Computed values

compound  symmetry  case  theory  result  measured
rhombohedral Ca2BC2N2(CN)  No. 160  -  r²SCAN  density ρ 1.88 g cm⁻³; cohesive energy per atom 5.58 eV atom⁻¹  -
cubic ScCo2Al  No. 225  -  r²SCAN  bulk modulus B 162 GPa  -
orthorhombic K2CO3  No. 59  temperature: 1200  PET-MAD, by heating in classical dynamics  onset temperature of the first change in average crystal symmetry in MD heating runs using a universal machine-learning potential 712 K  -
triclinic Tl2CrTiCl6  No. 1  -  r²SCAN  net magnetization 0.6 μB per atom  -
triclinic LiV(PO4)F  No. 2  -  r2SCAN+U  average volume per atom 11 Å^3/atom  -
CuFeO2  I-42d  -  r²SCAN  maximum local moment m_max 3.48 Bohr magnetons; μ_0M_s 0.00 T; energy gain of the FM state over the most stable alternative spin configuration -258 meV per magnetic atom  CuFeO2 (delafossite, rhombohedral, R-3m): saturation moment per atom = 1.25 μB (powder, in a saturating field, 8 K, pulsed-field magnetization); CuFeO2 (R-3m): ordered moment = 4.4 μB (for Fe, by neutron diffraction)
triclinic RbAlGe2O6  No. 1  -  r2SCAN+rVV10  average volume per atom 16 Å^3/atom  -
tetragonal BiOCl  -  -  G0W0 from r2SCAN (with r2SCAN's spin-orbit coupling added)  calculated spin-orbit-corrected G0W0 minimum direct gap 3.98 eV; lowest direct bandgap relative to the fundamental bandgap (one-shot GW with spin-orbit interaction) 0.31 eV  -